Computed values

According to DFT-r2SCAN, CuPd4 [I4/m] has a ρ_calc of 11.31 g cm⁻³, an average nearest-neighbor distance of 2.695 Å, a cell length a of 6.106 Å, a lattice constant c of 3.855 Å and an avg. NN distance at the Pd site (12 neighbors) of 2.731 Å.

At the DFT-HSE06 level, VInO4-V (+2.4% biaxial strain in the (001) plane, other dimensions held) shows a calculated minimum direct band gap of 2.967 eV.

At the r2SCAN+rVV10 level, Ni2CoTaO6 [R3] shows a net magnetic moment μ of 0.40 μB/atom.

At the HSE12s level, ZnIr2Fe [R-3m] (spins up-up-down-down) shows a calculated band gap Eg of 0.00 eV.

According to DFT-r2SCAN, NiAs-type BaO has an atomic volume of 20.5 Å³/atom.

According to DFT-r2SCAN, ReNb8 [I4/mmm] has a C33 of 276.6 GPa, a C44 of 14.53 GPa, a ν (Hill average) of 0.436, a polycrystalline P-wave velocity of 4.809 km s⁻¹, an isotropic aggregate VS of 1.621 km s⁻¹ and an elastic-constant Debye temperature TD of 211.3 K.

According to optB86b-vdW, Al2Cu4NiTi [Pmmm] has a mean density of states in a window of roughly ±0.2 eV centred on EF of 0.620 states/eV per atom.

According to revM06, CdN3 [P21/c] has a calculated minimum direct band gap of 3.454 eV.

According to PET-OMAD-S+D3(BJ) (machine-learned potential), α-PbO2-type SnO2 [Pbcn] (-4.5% biaxial strain in the (100) plane) has an atomic volume of 11.3 Å³/atom. Experiment gives unstrained SnO2 (P42/mnm) a volume of 11.91 Å³/atom (diffraction).

At the DFT (LDA) level, Ti3Ge [Pm-3n] shows a bulk modulus of 146 GPa.

At the AM05 level, Ruddlesden-Popper SnSr2O4 [I4/mmm] (at 3 GPa) shows an electron band mass of 0.36 mₑ.

At the DFT-r2SCAN level, AlIn2Sc2N5 [R3m] shows a calculated minimum direct band gap of 1.990 eV.